Computed values

- CsCl-type BiU: r²SCAN+rVV10 formation energy -0.25 eV per atom [measured: BiU (Fm-3m): formation enthalpy = -17.6 kcal/mol (298 K)]
- Al2O3: α-Al2O3 with 1 F and 2 O added, in charge state −1, structure ee9418: our DFT code (PBEsol) energy from the start -0.40 eV
- MnP-type FeP: DFT-r2SCAN volume 11.3 Å³ per atom [measured: volume = 11.80 Å³/atom (diffraction)]
- Ruddlesden-Popper Ba2O4Zr: DFT-r2SCAN formation energy -3.38 eV per atom
- Pt2BeZn (space group Fm-3m), (110) surface: DFT-PBE surface energy 1.19 J/m²
- BAs:Be ([Be] = 10^19.2 cm⁻³, growth temperature 900 °C, anion share 1): HSE06 (33% exact exchange in cubic BN) defect energies in mass action log10 of the holes per cm³ 19.20, log10 of the solubility per cm³ 18.97, supersaturation 0.108 eV
- singly negative NV centre in zinc-blende SiC with a lattice strain of (+0.8, +0.8, 0)% and a nuclear spin bath of 1.1% ¹³C and 4.7% ²⁹Si: r²SCAN broken-symmetry total energies zero-spin state above the triplet 0.19 eV
- tetragonal As2BaCoRu (space group I-4m2): r²SCAN+rVV10 net magnetic moment 0.00 μB per atom
- hexagonal Au3BaSi3Th2 (space group P-6m2): DFT-PBE volume 24.0 Å³ per atom
- triclinic Na8O10P2 (space group P-1): DFT-r2SCAN calculated band gap 3.48 eV
- orthorhombic AlLi3S4Sr (space group I222): r²SCAN+rVV10 formation energy -1.63 eV per atom
- orthorhombic AlBW (space group Cmcm): r²SCAN+rVV10 formation energy -0.33 eV per atom
- Cd recoil in AlP under +1.5% strain: PBEsol Born-Oppenheimer dynamics with relativistic knock-on kinematics least electron energy that displaces 255 keV
- Os3Au/Ru(0001) at −1% strain, 300 °C, 10000 Pa: RPBE lowest exchange energy with the second layer -0.24 eV, barrier of OH + H 0.87 eV
- rhombohedral CsSb4Th3 (space group R-3m): DFT-PBE net magnetic moment 0.00 μB per atom
- orthorhombic Be2MgN2 (space group Pnma): r²SCAN+rVV10 volume 7.6 Å³ per atom [measured: Be2MgN2 (P-3m1): volume = 7.70 Å³/atom (diffraction)]
- tetragonal CsP2Tc2 (space group I4/mmm): DFT-PBE formation energy -0.41 eV per atom
- Cd2Sb2O7 (space group Fd-3m), neutral O vacancy, O-rich: DFT-r2SCAN formation energy 3.33 eV
- ZnTe with 5% MgTe, doped with 10^18 cm⁻³ As, grown at 500 °C with anion share 0 and 10^−1 bar of hydrogen, annealed at 450 °C: VASP (PBEsol) log10 of the holes per cm³ 17.84, supersaturation -0.531 eV
- KCu2S2 (space group I4/mmm), (101) surface: DFT-PBE surface energy 0.35 J/m²
- trigonal CsLaSSe(11-20) slab (space group P3m1): r²SCAN+rVV10 surface energy 0.66 J/m²
- tetragonal Bi2Pt2Ti3 (space group I4/mmm): r²SCAN+rVV10 largest atomic moment 0.63 μB, magnetisation 0.00 T, size of the spin polarisation at Fermi level 0.0 %, lead of parallel spins over the best other order -11 meV per magnetic atom
- Cr³⁺:K2NaGaF6: our DFT code and PySCF (periodic CASCI) ²E level 1.959 eV, Stokes shift of ⁴T2 0.386 eV, emission energy 1.467 eV
- rhombohedral C3La3Th2 (space group R-3m): r²SCAN+rVV10 volume 25.0 Å³ per atom